DFT results

Crystal & Space group & Case & Theory & Remark & Highest zone-center phonon frequency [cm⁻¹] & measured \\
\hline
monoclinic indium aluminum phosphide In$_{5}$Al$_{3}$P$_{8}$ & Cm & fixed In$_{5}$Al$_{3}$As$_{8}$ cell & DFT-PBEsol & without LO-TO splitting & 372 & - \\
rhombohedral SnSi$_{6}$C$_{2}$Ge$_{5}$ & R3m & - & MACE-MPA-0 (machine-learned potential) & without LO-TO splitting & 636 & - \\
hexagonal barium calcium arsenide BaCaAs$_{2}$ & P$\bar{6}$m2 & -2% uniaxial strain parallel to [1$\bar{1}$00] & DFT (LDA) & without LO-TO splitting & 230 & - \\
tetragonal HfTaCu intermetallic & P4/nmm & - & DFT-PBEsol & without LO-TO splitting & 183 & - \\
tetragonal RhCu$_{2}$Ga intermetallic & P4/mmm & - & hybrid DFT (HSE06) & without LO-TO splitting & 238 & - \\
Ti2RuCu & Fm-3m & - & vdW-DF2 & without LO-TO splitting & 222 & - \\
tetragonal Ga$_{4}$PAs$_{2}$Sb & I$\bar{4}$ & -3% uniaxial strain parallel to [110] & DFT-PBEsol & without LO-TO splitting & 346 & - \\
cubic beryllium zinc telluride BeZn$_{3}$Te$_{4}$ & P$\bar{4}$3m & +1.5% biaxial (111) strain at constant perpendicular cell length & DFT (r2SCAN) & without LO-TO splitting & 399 & - \\
orthorhombic InAl$_{4}$PAs$_{4}$ & Imm2 & - & GFN1-xTB (tight binding) & without LO-TO splitting & 399 & - \\
Mg3Zn2Se2Te3 & R3m & +2% biaxial strain in the (10-10) plane & DFT (r2SCAN) & without LO-TO splitting & 310 & - \\
trigonal TlSbTeO$_{6}$ & P312 & - & DFT (r2SCAN) & without LO-TO splitting & 676 & - \\
trigonal Sn$_{2}$GeS$_{2}$Se$_{4}$ & P3m1 & - & r2SCAN+D3(BJ) & without LO-TO splitting & 337 & - \\
hexagonal ZrAgAl intermetallic & P$\bar{6}$m2 & +1.5% axial strain along [0001] at fixed cross-section & DFT-PBEsol & without LO-TO splitting & 310 & - \\
tetragonal Bi$_{2}$O$_{2}$Se & I4/mmm & 10 GPa & DFT (r2SCAN) & without LO-TO splitting & 484 & - \\
Sn3Se3S2Te & P1 & - & r2SCAN+rVV10 & without LO-TO splitting & 296 & - \\
InGa3As2Sb2 & R3m & +3% biaxial strain in the (11-20) plane & PET-OMat-S (machine-learned potential) & without LO-TO splitting & 225 & - \\
tetragonal Zr$_{4}$Mo intermetallic & I4/m & - & PET-OMAD-S (machine-learned potential) & without LO-TO splitting & 188 & - \\
ZnScIrPt & F-43m & - & DFT-PBEsol & without LO-TO splitting & 269 & - \\
tetragonal yttrium copper phosphide YCuP$_{2}$ & I$\bar{4}$m2 & - & optB88-vdW & without LO-TO splitting & 406 & - \\
In5NP4 & R3m & +3% uniaxial strain along [0001], other dimensions held & DFT (r2SCAN) & without LO-TO splitting & 484 & - \\
orthorhombic B$_{2}$NP & Pmn2$_{1}$ & 6 GPa & DFT (r2SCAN) & without LO-TO splitting & 1017 & - \\
monoclinic GeSi$_{7}$ & Cm & -2.4% biaxial (001) strain at constant perpendicular cell length & LC-ωPBE & without LO-TO splitting & 589 & - \\
orthorhombic In$_{4}$PAs$_{2}$Sb & Pmm2 & - & GFN1-xTB (tight binding) & without LO-TO splitting & 326 & - \\
monoclinic Cu$_{2}$ZnSiSSe$_{3}$ & Cm & (001) in-plane biaxial strain of +1.6% & PBE0 & without LO-TO splitting & 467 & - \\
monoclinic Cl & P2$_{1}$/c & 4.5 GPa & HSE06+D3 & without LO-TO splitting & 541 & Cl (Cmce) at ambient pressure: highest zone-centre phonon 540 cm⁻¹ (15 K, Raman spectroscopy) \\
PdAuIn4 & P4/mmm & - & PET-OMat-S (machine-learned potential) & without LO-TO splitting & 155 & - \\
triclinic AgO$_{2}$F$_{6}$ & P$\bar{1}$ & 1 GPa & rVV10 & doubtful: the cell may not be fully relaxed; without LO-TO splitting & 1663 & - \\
VGeAs & I4mm & - & DFT (r2SCAN) & without LO-TO splitting & 246 & - \\
tetragonal Rb$_{2}$Li$_{2}$SeTe & P4mm & - & DFT-PBEsol & without LO-TO splitting & 339 & - \\
hexagonal TiMoS$_{2}$Se$_{2}$ & P$\bar{6}$m2 & - & r2SCAN+rVV10 & without LO-TO splitting & 401 & - \\
rhombohedral tantalum sulfide TaS$_{2}$ & R$\bar{3}$m & (0001) in-plane biaxial strain of -1.6% & DFT (LDA) & without LO-TO splitting & 390 & unstrained TaS2 (2H, P63/mmc): highest zone-centre phonon 400 cm⁻¹ (Raman spectroscopy) \\
orthorhombic magnesium zinc selenide Mg$_{3}$ZnSe$_{4}$ & Amm2 & (010) in-plane biaxial strain of +1% & DFT (r2SCAN) & without LO-TO splitting & 310 & - \\